calcium platinum phosphide (CaPtP) [P6₃/mmc, no. 194], (112̄0) slab, 8.0 Å thin film by mBEEF => theoretical band gap Eg 0.00 eV
strontium nickel tin nitride (Sr₂Ni₂Sn₂N) [C2/m, no. 12], (010) slab, 4.2 Å thin film by HSE06 => theoretical band gap Eg 0.00 eV
Ir-Zn compound IrZn₈ [I4/mmm, no. 139], (100) slab, 4.1 Å thin film by HSE06 => theoretical band gap Eg 0.00 eV
Sr-Ca-Au-Zn compound SrCaAu₂Zn₂ [P3̄m1, no. 164], (112̄0) slab, 6.8 Å thin film by r2SCAN => theoretical band gap Eg 0.00 eV
LaN₂OTa [P2₁/m, no. 11], (010) slab, 5.8 Å thin film by HSE06 => theoretical band gap Eg 3.19 eV [measured: bulk LaN2OTa (perovskite): optical gap 2.0 eV (powder, 298 K, diffuse reflectance onset)]
Pt₂S₆SeTeTi₂ [P1, no. 1] by HISS => theoretical band gap Eg 0.89 eV
Pb₃SeSn₂Te₄ [I4/mmm, no. 139], (100) slab, 8.9 Å thin film by HSE06 => theoretical band gap Eg 0.92 eV
AuInLa₃Mg₂Pt₂ [Amm2, no. 38] by PBEsol => theoretical band gap Eg 0.00 eV
lanthanum zinc cadmium silicide (La₂ZnCdSi₂) [C2, no. 5] by TM => theoretical band gap Eg 0.00 eV
Cu₂S₂SeSi [Imm2, no. 44], (010) slab, 11.0 Å thin film by HSE06 => theoretical band gap Eg 1.47 eV
platinum aluminum germanide (PtAl₄Ge) [P4/mmm, no. 123], (101) slab, 6.9 Å thin film by PBEsol => theoretical band gap Eg 0.00 eV
PbSnSTe [P21/m] by GW (G0W0@r²SCAN) => theoretical band gap Eg 0.70 eV
WCr [Imma], (001) surface, 4.3 Å film by PBEsol+DMFT => theoretical band gap Eg 0.00 eV
Al8P5Bi3 [Pm] by PBEsol => theoretical band gap Eg 0.00 eV
cesium lead bromide (CsPbBr₃) [P4/mbm, no. 127] by mBEEF => theoretical band gap Eg 2.30 eV
titanium nickel silicide (Ti₃Ni₄Si₄) [Immm, no. 71] by HSE06 => theoretical band gap Eg 0.00 eV
BiInSe3 [Pnma], (100) surface, 4.9 Å film by HISS => theoretical band gap Eg 1.49 eV [measured: BiInSe3 (alloy, R-3m): band gap 0.85 eV (film, optical)]
Mg-Ga-Al compound Mg₅Ga₄Al₄ [I4/m, no. 87], (100) slab, 7.7 Å thin film by LDA => theoretical band gap Eg 0.00 eV
Ti6In2N [P-3m1], (10-10) surface, 10.2 Å film by LDA => theoretical band gap Eg 0.00 eV
Sn2InSbSe5 [Cmc21], sheet, 1 layer by rVV10 => theoretical band gap Eg 1.01 eV
SrPt2ZnGe, (100) film, about 9 Å thick (on the ordered crystal's own axes), with Ni for the outermost Pt by HSE12s => theoretical band gap Eg 0.00 eV
GeO₈SiSnZr [I4̄m2, no. 119] by HSE06 => theoretical band gap Eg 4.84 eV
ScSH [P-6m2] by r2SCAN => theoretical band gap Eg 1.23 eV
CSSeY₄ [Imma, no. 74] by LDA => theoretical band gap Eg 0.00 eV